When ordered Sc0.25Ga0.5Al0.25N (#111) is calculated with revTPSS, the volume is 12.0 Å³/atom.
When Pb3S2Se (#164) is calculated with HSE06@PBE, the calculated smallest direct gap is 0.613 eV.
We ran GGA-PBEsol on Zr3GeO8 (#12) and found that its volume is 11.8 Å³/atom. Measurements on Zr3GeO8 (I-42m) find a volume of 10.91 Å³/atom (diffraction).
When FeCoNi2 (#225) is calculated with LDA, the formation energy is 0.16 eV/atom.